According to PBE, the (10-10) D019 NbCo3 surface (t_film = 9.0 Å) has a density of states within about 0.2 eV of the Fermi energy of 1.508 states/eV per atom.

At the PBE+D3(BJ) level, a sheet of ScSbTe3 (P2/m) (1-layer slab) shows a ⟨dNN⟩ of 2.913 Å, a thickness excluding van der Waals radii of 7.245 Å, a unit cell dimension a of 4.145 Å and a unit-cell parameter b of 7.237 Å.

According to PBEsol, Bi substituting for Se in Mg4TeSe3 (P-43m) (1 in 12) has a total spin magnetic moment of the cell of 0.997 Bohr magnetons and a maximum local spin moment of 0.297 Bohr magnetons.

At the PBEsol level, SrCo2As2 (I4/mmm) shows a formation energy of -0.65 eV/atom.

At the PBE+D3(BJ) level, the (11-20) surface plane of Al2O3 (aluminum(III) oxide) (R-3) (t_film = 4.8 Å) shows a CBM depth below vacuum of 3.49 eV. Measurements on Al2O3 (phase not stated) find an electron affinity of 1 eV.

According to PBEsol+D3, 1T-stannic selenide (P-3m1) has an atomic volume of 25.4 Å3/atom. When it is measured, the volume is 25.73 Å³/atom (diffraction).

At the LDA level, a sheet of Sn3GeTe2S2Se4 (remark: doubtful: the cell and its end members may not have kept one structure) shows an alloy formation energy referenced to the corresponding Sn3GeS4Se4 and Sn3GeTe4Se4 sheets of 0.889 meV/atom.

According to SevenNet-l3i5 (machine-learned potential), the (0 1 0) Hg3Se2Te surface (Imm2) (t_film = 20.4 Å) has a surface energy of 0.14 J/m².

According to r2SCAN, the (101) surface of L10 NiFe (P4/mmm) (4.1 Å film) has a density of states within about 0.2 eV of the Fermi energy of 0.903 states/eV per atom, a spin polarization P close to the Fermi level of -68.46 % and a maximum local spin moment of 3.165 Bohr magnetons.

According to HSE06@PBE, the neutral Se self-interstitial (Se_i) in Cd3HgS3Se (P3m1) (cell size N_atoms = 32) has a theoretical largest eigenvalue gap in the neighborhood of the Fermi level of 1.001 eV and a theoretical energy separation between the highest filled and lowest empty states of 1.001 eV.

At the LDA level, the (11-20) BeGeAs2 surface (R3m) (t_film = 3.8 Å) shows a CBM depth below vacuum of 4.66 eV.

According to r2SCAN, the (0 1 0) Pd7Ga3 surface (C2/m) (t_film = 6.2 Å) (remark: doubtful: it includes the strain energy of another functional's geometry) has a surface energy of 1.54 J/m².